Computed values

compound  symmetry  system  theory  result  experimental value
ZrTiSi2  -  (100) film, about 8 Å thick (on the ordered crystal's own axes)  DFT (PBE)  electron work function 3.71 eV  -
SrRuO3  Cmcm  neutral H interstitial, 30-atom cell  DFT (PBE)  electronic DOS in a window of about ±0.4 eV centered on the Fermi energy 0.633 states/eV per atom  -
TiIrSi₂  P2₁/m, monoclinic  -  DFT (PBEsol)  V/N 14.0 Å3/atom  -
SrZnNF(100)  P4/nmm, tetragonal  3.7-Å-thick slab  DFT (PBEsol)  average nearest-neighbor distance 2.185 Å; slab thickness between the outermost nuclei 2.465 Å; shortest interatomic distance d_min 2.014 Å  -
ordered Sn₀.₂Si₀.₈C  P3m1, trigonal  -  DFT (PBE)  lattice parameter a 3.197 Å; lattice parameter c 13.16 Å  -
Fe₂P₂S₃Se₃  Cm, monoclinic  -  DFT-LDA  net magnetization 0.76 μB/atom  -
zinc blende BP(110)  F4̄3m, cubic  8.0-Å-thick slab  revPBE  electron affinity 5.03 eV  -
TiZrO4  P4/nbm  -  vdW-DF-cx  calculated energy gap 2.84 eV  TiZrO4 (alloy, Pbcn): band gap = 3.65 eV (diffuse reflectance at room temperature)